First-principles data

formula & space group & system & method & result & lab value \\
\hline
monoclinic Al$_4$GaInN$_3$P$_3$ & #8 & -1.5% strain applied along the [100] axis & r2SCAN & a-axis lattice constant 18.26 angstrom; b lattice parameter 3.571 angstrom; length of lattice vector c 5.773 angstrom; theoretical density 3.769 g/cm^3; mean nearest-neighbour (NN) spacing 2.044 angstrom; shortest In–X distance (X in the first shell) 2.190 angstrom & - \\
rhombohedral CuPd & #166 & - & vdW-DF-cx & atomic volume 13.2 Å3/atom & CuPd (Pm-3m): volume = 13.34 Å³/atom (diffraction) \\
trigonal Mg$_2$S$_3$Zn & #164 & - & r2SCAN & theoretical density 3.405 g/cm^3; mean nearest-neighbour (NN) spacing 2.567 angstrom; a-axis lattice constant 3.644 angstrom; length of lattice vector c 8.913 angstrom; average S-site bond length (6 nearest neighbors) 2.576 angstrom & - \\
tetragonal AgAlSnTe$_4$ & #82 & - & PBEsol & min. optical phonon freq. at Γ (imag. as negative) 42.63 cm⁻¹ & - \\
tetragonal GeN$_2$OTi & #107 & - & AM05 & atomic volume 13.9 Å3/atom & - \\
In2Al2P3Sb & Pmm2 & - & EV93 & calculated smallest direct gap 0.882 eV & - \\
orthorhombic AgIrNbPt & #47 & - & vdW-DF3-opt2 & atomic volume 15.8 Å3/atom & - \\
AlNiP & P-6m2 & on the lattice of MgNiP & GAM & min. optical phonon freq. at Γ (imag. as negative) 123.4 cm⁻¹ & - \\